{"formula": "Cd2Mg2S3Te", "sg": "P3m1", "xc": "optB88-vdW", "formation enthalpy [eV/atom]": -1.08}
{"formula": "As5 Ni1 Os3 Sb3", "sg": "Pm, no. 6", "case": "under biaxial strain of -1% in the (001) plane", "xc": "PET-OMat-S (machine-learned potential)", "ΔE vs. the undeformed cell [meV atom⁻¹]": 3.097, "mean in-plane stress σ_∥ (positive = tensile) [GPa]": -2.691}
{"formula": "Au1 Mn3 Zn2", "sg": "Cmmm, no. 65", "case": "[001] axis strained uniaxially by +0.8%", "xc": "PBEsol", "magnetic moment [μB/atom]": 1.61}
{"formula": "W2NbCrN4", "sg": "P3m1", "case": "+2% biaxial strain in the (0001) plane", "xc": "r2SCAN", "remark": "doubtful", "ΔE vs. the undeformed cell [meV atom⁻¹]": 17.48}
{"formula": "Mg2 N4 Si1 Sn1", "sg": "I-4, no. 82", "case": "under biaxial strain of -2% in the (001) plane", "xc": "HSE06@PBE", "calculated E_g [eV]": 3.50}
{"formula": "Sn4PbS3Te2", "sg": "R3m", "xc": "PET-OMat-S (machine-learned potential)", "minimum optical phonon frequency ω_min at the Γ point (imaginary modes negative) [1/cm]": -44.67}
{"formula": "Ge2 Hf1 O8 Zr1", "sg": "I-4, no. 82", "case": "[110] axis strained uniaxially by +1%", "xc": "HSE06@PBE", "calculated E_g [eV]": 5.83}
{"formula": "orthorhombic tridymite (SiO2)", "sg": "C2221", "case": "+1% biaxial strain in the (001) plane", "xc": "PBE", "unit cell dimension a [Å]": 5.093, "b-axis length [Å]": 8.986, "cell parameter along the c axis [Å]": 8.396, "density ρ [g/cm³]": 2.077, "mean nearest-neighbor separation [Å]": 1.621, "distance from silicon to the closest atom in its first coordination shell [Å]": 1.616, "experiment": "SiO2 (C2221): a = 5.034, b = 8.755, c = 8.212 Å (diffraction, on the paper's own axes); unstrained SiO2 (α-tridymite, C2221): density = 2.26 g/cm³"}